Simulation summary

DFT-PBEsol predicts that MgZnI2 (space group P63/mmc, hexagonal) has an average volume per atom of 40.0 Å³/atom.
DFT-PBEsol gives TaTi2Mo9 (space group Immm, orthorhombic) a density of states within about 0.4 eV of the Fermi energy of 0.679 states/eV per atom, an isotropic shear modulus μ (Hill approximation) of 89.46 GPa, a polycrystalline Young's modulus (Hill) of 239.3 GPa, a highest zone-center phonon frequency of the computed cell of 296.1 cm-1, an enthalpy of mixing ΔH_mix from the Fm-3m end members TaMo3 and TiMo3 of -2.758 meV/atom and a ν_VRH of 0.338.
DFT-PBEsol predicts that CaGa3Al (space group I4mm, tetragonal) has a ρλ along the c-axis of 53.57 10⁻¹⁶ Ω m².
DFT-PBEsol predicts that BaCaS2 (space group R-3m, rhombohedral) has an average volume per atom of 26.9 Å³/atom.
hybrid DFT (HSE06) gives In4Al2AsPSb4 (space group C2) (at 3 GPa) an a-axis length of 6.122 Å, a cell parameter along the b axis of 18.37 Å, a lattice parameter c of 6.122 Å, a mass density of 5.337 g/cm³, an average nearest-neighbor distance of 2.594 Å and a min. In–1NN distance of 2.570 Å.
DFT-PBEsol gives SrTiGe (space group P4/nmm, tetragonal) (at the lattice parameters of SrMnGe) a density of states within about 0.2 eV of the Fermi energy of 1.149 states/eV per atom, a spin polarization ratio near the Fermi energy of -15.72 % and a max. atomic spin moment m_s of 0.476 Bohr magnetons.
DFT (LDA) gives Ag4Si (space group I-42m) a ΔH_f of 0.08 eV/atom.
DFT-PBEsol predicts that rock-salt NaBr has a ν_VRH of 0.263, a longitudinal sound speed in the polycrystalline material of 3.402 km/s, a polycrystalline shear wave velocity of 1.929 km/s and a Θ_D (elastic) of 215.4 K. As measured, NaBr (Fm-3m) has a Poisson's ratio of 0.264 (rock salt, 295 K, Hill average of single-crystal constants, ultrasonic pulse), a longitudinal speed of sound of 3.355 km/s (rock salt, 295 K, Hill average of single-crystal elastic constants, ultrasonic pulse), a transverse speed of sound of 1.89 km/s (at 298 K) and a Debye temperature of 224.6 K (from elastic constants, ultrasonic elastic constants at low temperature).
DFT (r2SCAN) gives MoNi (space group P4/nmm, tetragonal) (at the lattice parameters of TaNi) an average nearest-neighbor distance of 2.613 Å and a mean bond length between the Mo site and its 14 nearest neighbours of 2.847 Å.
hybrid DFT (HSE06) gives Zr4C2SbTe (space group P-6m2) a density of states within about 0.2 eV of the Fermi energy of 0.316 states/eV per atom.
hybrid DFT (HSE06) gives KNaLiAs (space group R3m, rhombohedral) a calculated electronic band gap of 0.56 eV.
PET-MAD-S 1.6+D3(BJ) (machine-learned potential) predicts that BaSrSi (space group F-43m, cubic) has a ΔH_f of -0.45 eV/atom.
DFT-PBEsol gives La4S2TeSeH4 (space group C2/m) an average electron effective mass of 0.36 m_0.
rMS-RPBEl predicts that Sr2PtO4 (space group Cmmm, orthorhombic) (remark: doubtful) has an average electron effective mass of 2.50 m_0.
DFT (r2SCAN) gives BaSrW2O8 (space group I-4, tetragonal) (remark: doubtful) an average electron effective mass of 1.99 m_0.
r²SCAN+D3(BJ) predicts that K3Lu3SeS5 (space group P31m) has an average electron effective mass of 0.57 m_0.